Calculations on C6H6Se4 (P2_1) (at 1.5 GPa) with HSE06+D3 yield a volume of 13.0 Å³ per atom.

Calculations on Bi2Si3O9 (P6_3/m) (+1.5% (10-10) biaxial strain) with r2SCAN yield a volume of 14.1 Å³ per atom.

Calculations on W4IrRhAl6 (P-3m1) with r2SCAN yield a volume of 14.3 Å³ per atom.

Calculations on CdFeC2O6 (R-3) with PBEsol yield a volume of 10.4 Å³ per atom.

Calculations on In3GaAs2Sb2 (Pmm2) (-1.5% (001) biaxial strain) with r2SCAN yield a volume of 29.8 Å³ per atom.

With r2SCAN+D3(BJ), we obtain for In3GaAs3Bi (Cm) a volume of 28.8 Å³ per atom.

Calculations on SbS (P-3m1) (+0.5% biaxial strain in the (0001) plane) with r2SCAN+D4 yield a volume of 26.0 Å³ per atom.

With PBEsol, we obtain for Sb2RuFeO6 (Cm) (under uniaxial strain of -1.5% in the [100] direction) a volume of 12.9 Å³ per atom.

With GFN1-xTB (tight binding), we obtain for Al2PAs (P1) a volume of 21.4 Å³ per atom.

Calculations on VPb2 (Fddd) with SevenNet-l3i5 (machine-learned potential) yield a volume of 22.6 Å³ per atom.

Calculations on FeNi7B4 (Cmm2) with HSEsol (remark: doubtful) yield a volume of 8.5 Å³ per atom.

With mBEEF, we obtain for Fr3RbBrCl3 (Amm2) a volume of 45.5 Å³ per atom.

With PBEsol, we obtain for VAgZn6 (P4/mmm) a volume of 14.0 Å³ per atom.

With SevenNet-0 (machine-learned potential), we obtain for Ga3AlNAs3 (P3m1) a volume of 20.8 Å³ per atom.

Calculations on GeSnSTe (P4/mmm) (at 2 GPa) with PBEsol yield a volume of 24.7 Å³ per atom.

Calculations on Sc6O (P-31m) (-2.4% biaxial strain in the (0001) plane) with r2SCAN yield a volume of 20.4 Å³ per atom.

Calculations on SrTiV2O8 (C2/m) with PET-MAD-S 1.6+D3(BJ) (machine-learned potential) yield a volume of 14.1 Å³ per atom.

Calculations on Fe2Ni9As (P4/mmm) (at 2.5 GPa) with MACE-MPA-0 (machine-learned potential) yield a volume of 11.2 Å³ per atom.

Calculations on Zn3CuS4 (P-43m) with PBEsol yield a volume of 18.6 Å³ per atom.

With r2SCAN, we obtain for Co3CuNi4 (Cm) a volume of 10.7 Å³ per atom.

Calculations on InGa6As7 (R3m) (-0.8% (0001) biaxial strain) with HSE06 yield a volume of 23.3 Å³ per atom.

Calculations on Al7P5Sb2 (R3m) with optB88-vdW yield a volume of 23.2 Å³ per atom.

With MACE-MPA-0 (machine-learned potential), we obtain for Ag4Zn2Sn2SOTe6 (Cm) a volume of 28.9 Å³ per atom.

With PET-MAD-S 1.6 (machine-learned potential), we obtain for Ta2B (I4/mcm) a volume of 13.6 Å³ per atom. Measurements on Ta2B (I4/mcm) find a volume of 13.56 Å³/atom (diffraction).